At the SG4 level, beta-O<sub>3</sub>Te (uniaxial strain ε = -2.4% along [0001]) shows an atomic volume of 11.7 Å^3/atom. When unstrained O3Te (R-3c) is measured, the volume is 11.35 Å³/atom (diffraction). At the r2SCAN+rVV10 level, GaBN2 (Aem2) shows an atomic volume of 10.6 Å^3/atom. At the rev-vdW-DF2 level, Sn2Ta2SSe7 (P3m1) (-1.6% biaxial strain in the (0001) plane) shows an atomic volume of 23.2 Å^3/atom. At the PBEsol level, CeRhIn intermetallic (P-62m) shows an atomic volume of 21.1 Å^3/atom. According to r2SCAN, ordered Rb<sub>2</sub>Zn<sub>0.5</sub>Cd<sub>0.5</sub>Ge<sub>0.5</sub>Sn<sub>0.5</sub> (Cm) (Cm configuration, 50% heteroatomic pairs) has an atomic volume of 38.4 Å^3/atom. According to LDA, SeTe<sub>2</sub>Zn<sub>3</sub> (I-4m2) has an atomic volume of 25.1 Å^3/atom. At the r2SCAN level, Pd<sub>2</sub>Ag intermetallic (I4/mmm) shows an atomic volume of 15.7 Å^3/atom. At the PBEsol level, the zinc cadmium telluride Zn<sub>2</sub>CdTe<sub>3</sub> (Cmc2<sub>1</sub>) shows an atomic volume of 29.8 Å^3/atom. According to PBEsol, Fe4CoIn5 (P4/mmm) (remark: doubtful) has an atomic volume of 15.2 Å^3/atom. At the r2SCAN+D3(BJ) level, Se (R-3) (P = 1.5 GPa) shows an atomic volume of 25.1 Å^3/atom. Measurements on Se (R-3) at ambient pressure find a volume of 27.51 Å³/atom (diffraction). According to PBEsol, LiMgIr<sub>4</sub>Sn<sub>4</sub> intermetallic (Pmm2) (ε<sub>biax</sub> = -0.75% in the (001) plane) has an atomic volume of 18.2 Å^3/atom. At the PET-OMat-S (machine-learned potential) level, Hf<sub>3</sub>N<sub>8</sub>Si<sub>3</sub> (R3) shows an atomic volume of 11.8 Å^3/atom.